Calculated properties

1. Mo6W3Nb2 (C2/m): r²SCAN volume 16.1 Å³ per atom
2. Ti3In2S6 (P-1): r²SCAN volume 22.8 Å³ per atom
3. Zn12Sc (I4/mmm): r²SCAN volume 14.7 Å³ per atom [expt.: volume = 15.36 Å³/atom (diffraction)]
4. Cr2TaSe6 (C2/m): r2SCAN+rVV10 volume 22.0 Å³ per atom
5. La5Ba (P4/mmm): r²SCAN volume 41.0 Å³ per atom
6. Cu3AuSn (P213): r²SCAN volume 15.7 Å³ per atom
7. CsLiHgF4 (P21/m): r²SCAN volume 16.9 Å³ per atom
8. NpU2Tl3S6 (C2/m): r2SCAN+rVV10 volume 27.0 Å³ per atom
9. SnAu4Sr (F-43m): r²SCAN volume 21.5 Å³ per atom
10. PtPdLaCa (Amm2): r²SCAN volume 24.1 Å³ per atom
11. In2Ni9V (P4/mmm): r²SCAN volume 12.0 Å³ per atom
12. FeTi2 (Cmcm): r²SCAN volume 14.4 Å³ per atom